formula & space group & system & functional & remark & result & expt. \\
\hline
orthorhombic SrFeGa$_4$ & Pmma & - & DFT-PBEsol & - & DOS near E$_F$ (about ±0.4 eV) 0.626 states/eV per atom; spin polarization P close to the Fermi level -20.13 %; max. atomic spin moment m$_s$ 0.544 μB & - \\
Se8TeO3 & C2 & - & r²SCAN+rVV10 & - & atomic volume 24.0 Å^3/atom & - \\
rhombohedral Ti$_3$N & R$\bar{3}$c & - & vdW-DF3-opt1 & doubtful: it includes the strain energy of another functional's geometry & formation enthalpy -1.10 eV per atom & - \\
NbRuRhAl & - & (110) slab, approx. thickness 8 Å, Ti instead of the outermost Al & DFT-r2SCAN & - & work function 4.60 eV & - \\
trigonal GaB$_2$P$_2$Sb & P3m1 & - & DFT (LDA) & - & calculated minimum direct band gap 0.466 eV & - \\
monoclinic SnPtS$_3$Se & Cm & - & rVV10 & - & calculated minimum direct band gap 1.043 eV & - \\
trigonal Sr$_2$NiCu$_3$Si$_2$(11$\bar{2}$0) surface & P3m1 & thickness t = 8.1 Å & DFT-HSE06 & - & calculated E$_g$ 0.00 eV & - \\
monoclinic SiSn & C2 & - & DFT-r2SCAN & - & cell length a 13.21 Å; unit-cell parameter b 5.988 Å; lattice constant c 9.420 Å & - \\
AsTe$_2$ & - & (0001) slab, film thickness ~11 Å & DFT-PBEsol & - & cell length a 4.134 Å; mean nearest-neighbour distance 2.886 Å; height difference Δz between the highest and lowest atoms 8.751 Å & - \\
ZnN2F2 & C2/m & C substituting for N, 1 in 14 & DSH & - & calculated occupied-unoccupied gap 5.696 eV; total spin moment m$_s$ of the cell 1 μB; max. atomic spin moment m$_s$ 0.192 μB & - \\
tetragonal Nb$_5$Cr$_4$Fe(101) surface & P4/mmm & thickness t = 9.0 Å & r²SCAN+rVV10 & - & calculated E$_g$ 0.00 eV & - \\
tetragonal PdCuZnAl(110) surface & P4mm & thickness t = 10.7 Å & TASK & - & work function 4.47 eV & - \\
triclinic SrV$_4$O$_{10}$ & P$\bar{1}$ & Pd substitutional on vanadium (site 2 of 4), 1 of 8 replaced & DFT-HSE06 & - & calculated occupied-unoccupied gap 1.767 eV; total spin moment m$_s$ of the cell 3 μB; max. atomic spin moment m$_s$ 0.761 μB & - \\
BaMgBi2 & P4/nmm & (100) surface, 7.0 Å film & DFT-PBEsol & - & surface energy γ 0.70 J m⁻² & - \\
Ga2In2As3Sb & Cmm2 & - & DFT-HSE06 & - & calculated E$_g$ 0.30 eV & - \\
cubic CuNiP & F$\bar{4}$3m & - & mBEEF & - & DOS near E$_F$ (about ±0.4 eV) 0.577 states/eV per atom & - \\
tetragonal KBe$_4$As$_3$ & P4/mmm & neutral Be vacancy, supercell size: 32 atoms, reference: pure elements & DFT-PBEsol & doubtful & E$_f$ 0.78 eV & - \\
Cd3ZnTe4 & Pm & Bi substituting for Cd (site 1 of 3), 1 in 12 & DFT-r2SCAN & - & cell length a 7.568 Å; unit-cell parameter b 4.526 Å; lattice constant c 7.959 Å; average bond length at the dopant site (4 nearest neighbors) 3.070 Å; ΔV$_{atom}$/V$_{atom}$ 1.743 % & - \\
orthorhombic Ta$_3$Nb$_{13}$ & Amm2 & Sc substitutional on Ta (next to 6 Nb and 2 Ta), 1 of 6 replaced & HISS & - & DOS near E$_F$ (about ±0.4 eV) 1.109 states/eV per atom & - \\
Ta7Mo & P4/mmm & Re substituting for Mo, 1 in 4 & rev-vdW-DF2 & - & DOS near E$_F$ (about ±0.4 eV) 1.174 states/eV per atom & - \\
orthorhombic Ca$_3$SnF$_2$ & Cmcm & neutral F vacancy, 24-atom host supercell & DFT-r2SCAN & - & calculated max. energy gap near E$_F$ 0.785 eV; calculated occupied-unoccupied gap 0.785 eV & - \\
YAg2Al2 & P4/nmm & - & PET-OMAD-S (machine-learned potential) & - & atomic volume 19.3 Å^3/atom & - \\
tetragonal Au$_3$In$_4$Sn$_2$(100) surface & I$\bar{4}$m2 & thickness t = 4.6 Å & DFT-PBEsol & - & surface energy γ 0.67 J m⁻² & - \\
NiAgF2 & R-3m & (11-20) surface, 7.3 Å film & HISS & - & calculated E$_g$ 0.00 eV & - \\
ZnTe(110) surface & - & thickness t = 12.8 Å & optB86b-vdW & - & ionization potential 5.28 eV & ionisation energy = 5.76 eV ((110) face) \\
hexagonal MgRuAs(10$\bar{1}$0) surface & P$\bar{6}$2m & thickness t = 17.3 Å & HSE12 & - & DOS near E$_F$ (about ±0.2 eV) 0.286 states/eV per atom & - \\
tetragonal MgRu$_2$Sn$_2$(100) surface & P4/mbm & thickness t = 11.2 Å & TM & - & DOS near E$_F$ (about ±0.2 eV) 0.683 states/eV per atom & - \\
orthorhombic Sr$_3$Al$_2$Ge$_2$(010) surface & Immm & thickness t = 7.2 Å & DFT-HSE06 & - & calculated E$_g$ 0.00 eV & - \\
trigonal Nb$_3$V$_2$C$_2$N$_3$ & P3m1 & Zr substitutional on Nb (site 1 of 3), 1 of 12 replaced & PBEsol+DMFT & - & largest screened d-shell local moment in the paramagnetic phase 0.238 μB; largest instantaneous d-shell moment m$_{inst}$ 1.737 μB & - \\
monoclinic Ba$_2$Si$_3$O$_8$(001) surface & P2$_1$/c & thickness t = 13.9 Å & DFT-r2SCAN & - & surface energy γ 1.17 J m⁻² & - \\
trigonal Hf$_5$NbAl$_2$C$_4$ & P3m1 & neutral Al vacancy (next to 6 Al, 3 Hf and 3 Nb), supercell size: 36 atoms, reference: pure elements & DFT-PBEsol & - & E$_f$ 3.18 eV & - \\
KFeS3 & R-3m & - & DFT-PBEsol & - & modulus of rigidity (Hill average) 14.19 GPa; Hill-averaged Young's modulus 37.36 GPa; stiffness matrix element C11 93.50 GPa; stiffness matrix element C12 51.87 GPa; stiffness matrix element C13 16.21 GPa; stiffness matrix element C33 26.99 GPa & - \\